Simulation summary

When CaGa2P2O7 [R32] is calculated with RPA@r²SCAN, the formation energy from the elements is -2.21 eV atom⁻¹. We ran optB86b-vdW on Zr6In3CAs2 [Cm] (remark: doubtful: it includes the strain energy of another functional's geometry) and found that its formation energy from the elements is -0.66 eV atom⁻¹. When MgHg2ZnTe4 [I-42m] is calculated with r2SCAN meta-GGA, the formation energy from the elements is -0.49 eV atom⁻¹. We ran PET-OMat-S (machine-learned potential) on Mn1 Pd5 [#189] (remark: not the ground state) and found that its formation energy from the elements is -0.16 eV atom⁻¹. We ran r²SCAN-L on C1 Ga1 Nb1 Zr1 [#187] and found that its formation energy from the elements is -0.71 eV atom⁻¹. When MgBr2 [R-3m] is calculated with r²SCAN+D3(BJ), the formation energy from the elements is -1.91 eV atom⁻¹. In the lab, MgBr2 (P-3m1) shows a formation enthalpy of -524.2 kJ/mol (powder, 298 K, solution calorimetry). When K2 Li1 Na1 O4 Zn2 [#8] is calculated with DFT (PBEsol), the formation energy from the elements is -1.43 eV atom⁻¹. We ran MACE-MPA-0 (machine-learned potential) on YNiHgSi2 [I-4m2] and found that its formation energy from the elements is -0.38 eV atom⁻¹. We ran vdW-DF3-opt1 on Al3As2Sb [Imm2] (remark: doubtful: it includes the strain energy of another functional's geometry) and found that its formation energy from the elements is -0.41 eV atom⁻¹. We ran MACE-MPA-0 (machine-learned potential) on Nb1 P1 V1 [#189] and found that its formation energy from the elements is -0.90 eV atom⁻¹. We ran HSE06 hybrid DFT on Fe2 Pd7 [#69] and found that its formation energy from the elements is -0.34 eV atom⁻¹. When Ge5Si2C [P3m1] is calculated with DFT-LDA, the formation energy from the elements is 0.30 eV atom⁻¹.